According to DFT-PBEsol, Ca$_2$CoPt$_3$ intermetallic in R$\bar{3}$m (remark: not the ground state) has a theoretical bandgap energy of 0.0 eV.

At the DFT-HSE06 level, MgCdSSe in R3m shows a theoretical bandgap energy of 2.2 eV.

At the PBEsol+DMFT level, Fe$_4$CoAs$_4$ (iron cobalt arsenide) in I4/m shows a theoretical bandgap energy of 0.0 eV.

At the DFT-HSE06 level, V6WRu in P4/mmm shows a theoretical bandgap energy of 0.0 eV.

At the HSEsol level, SrCu$_2$SiS$_4$ in I$\bar{4}$2m shows a theoretical bandgap energy of 2.5 eV. Measurements on SrCu2SiS4 (trigonal) find a band gap of 3.04 eV.

At the TASK level, beryllium diphosphide (BeP$_2$) in P2$_1$/c shows a theoretical bandgap energy of 1.4 eV.

According to DFT-r2SCAN, Sc$_3$GaAl$_2$N$_6$ (scandium gallium aluminum nitride) in Cm (uniaxial strain ε = +1.6% along [001]) has a theoretical bandgap energy of 2.7 eV.

At the DFT-HSE06 level, Al3AuO6 in P-1 (at 2 GPa) shows a theoretical bandgap energy of 3.3 eV.

At the DFT-PBEsol level, V$_4$Cd$_5$O$_{12}$ (vanadium cadmium oxide) in C2/c shows a theoretical bandgap energy of 0.0 eV.

At the SCC-DFTB+LJ (tight binding) level, C18H10S4 in P-1 (at 8 GPa) shows a theoretical bandgap energy of 0.7 eV.

At the rMGGAC level, Ga$_3$AlN$_3$P in R3m shows a theoretical bandgap energy of 0.6 eV.

According to PBEsol+DMFT, Zr6RuGa2 in P-62m has a theoretical bandgap energy of 0.0 eV.

According to DFT-HSE06, RbUF$_6$ (rubidium uranium fluoride) in R$\bar{3}$ has a theoretical bandgap energy of 4.3 eV.

According to HSEsol+SOC, Ta2Cr in I4/mmm (+1% uniaxial strain along [110], other dimensions held) has a theoretical bandgap energy of 0.0 eV.

According to DFT-r2SCAN, AgCu$_5$P (silver copper phosphide) in P4/mmm (ε$_{biax}$ = -1.2% in the (100) plane) has a theoretical bandgap energy of 0.0 eV.

At the rVV10 level, C10H4N4S4 in P21/c shows a theoretical bandgap energy of 1.5 eV. In experiments on C10H4N4S4 (P21/c), the optical gap is 2.61 eV (powder, diffuse reflectance).

According to DFT-PBEsol, hexagonal zinc telluride in P6$_3$mc (under biaxial strain of -2.4% in the (10$\bar{1}$0) plane, other dimensions fixed) has a theoretical bandgap energy of 1.4 eV. In the lab, ZnTe (P63mc) shows a band gap of 2.3 eV (nanostructure, micro-photoluminescence of single nanowires at room temperature).

According to HISS, MnNiSi (manganese nickel silicide) in P6$_3$/mmc (at 6 GPa) has a theoretical bandgap energy of 0.0 eV.

At the HSE06@PBE level, demicheleite-(Br) (bismuth sulfobromide) (under biaxial strain of +3.6% in the (010) plane, other dimensions fixed) shows a theoretical bandgap energy of 2.7 eV. As measured, unstrained BiSBr (Pnma) has an optical gap of 1.96 eV (optical absorption).

At the DFT-r2SCAN level, SnB$_2$MoO$_6$ in R$\bar{3}$ shows a theoretical bandgap energy of 0.0 eV.

According to DFT-HSE06, SnTi$_2$S$_2$Se$_4$ in P3m1 (remark: doubtful) has a theoretical bandgap energy of 0.4 eV.

According to TPSS, NaCaPbNbO6 in F-43m has a theoretical bandgap energy of 1.8 eV.

According to SOGGA, Ni3Ag6InSb in Cm has a theoretical bandgap energy of 0.0 eV.

According to SCAN, 1T-tantalum diselenide has a theoretical bandgap energy of 0.0 eV. In experiments on TaSe2 (2H, P63/mmc), the band gap is 0 eV (a metal, no gap).